Simulation summary

## Sc3SiTe2 in C2/m
DFT-r2SCAN results
cell volume per atom: 24 A^3/atom

## Cs2SiTe3 in C2/m
r2SCAN+rVV10 results
cell volume per atom: 45 A^3/atom

## Ta2Os5GeB2 in P4/mbm
DFT-r2SCAN results
cell volume per atom: 13 A^3/atom

## BiRh2Te3 in P-3m1
r2SCAN+D4 results
cell volume per atom: 25 A^3/atom

## TiPt7 in I4/mmm
DFT-r2SCAN results
cell volume per atom: 15 A^3/atom

## Cu2HgSiTe3S in Cm
HSE06+D3 results
cell volume per atom: 25 A^3/atom

## Pb15TcO16 in I4mm
DFT-r2SCAN results
cell volume per atom: 21 A^3/atom

## tetragonal YTaO4 in I4_1/a
DFT-r2SCAN results
cell volume per atom: 12 A^3/atom
lab value: YTaO4 (P2/c): volume 12.22 Å³/atom (diffraction)

## MgBeSi2As4 in I-4
DFT-r2SCAN results
cell volume per atom: 21 A^3/atom

## Ir5Pt2 in R-3m
DFT-r2SCAN results
cell volume per atom: 15 A^3/atom

## K2NbSbO6 in Fm-3m
DFT-r2SCAN results
cell volume per atom: 13 A^3/atom

## ullmannite-type PdSbS in P2_13
DFT-r2SCAN results
cell volume per atom: 20 A^3/atom

## Zn2SiS4 in I-4
DFT-r2SCAN results
cell volume per atom: 21 A^3/atom

## KMo3Si6N12 in P-62m
r2SCAN+rVV10 results
cell volume per atom: 12 A^3/atom

## VS in P2_1/m
r2SCANh results
cell volume per atom: 16 A^3/atom
lab value: VS (P63/mmc): volume 14.21 Å³/atom (diffraction)

## Th2HfC2Se2 in I4/mmm
DFT-r2SCAN results
cell volume per atom: 20 A^3/atom

## LiHfW3S8 in P63/mmc
DFT-r2SCAN results
cell volume per atom: 19 A^3/atom

## In8Te12S3 in C2/c
r2SCAN+rVV10 results
cell volume per atom: 32 A^3/atom

## CuNi2Te2 in Pmm2
r2SCAN+rVV10 results
cell volume per atom: 17 A^3/atom

## La12Cu11CoO36 in P-1
r2SCAN+U results
cell volume per atom: 12 A^3/atom

## Ti2V4N5 in Cmmm
DFT-r2SCAN results
cell volume per atom: 10 A^3/atom

## ZnTiN2 in Pna21
DFT-HSE06 results
cell volume per atom: 12 A^3/atom

## CdSc22TcSe24S24 in P1
DFT-r2SCAN results
cell volume per atom: 22 A^3/atom

## Cu2Si in I4/mmm
DFT-r2SCAN results
cell volume per atom: 12 A^3/atom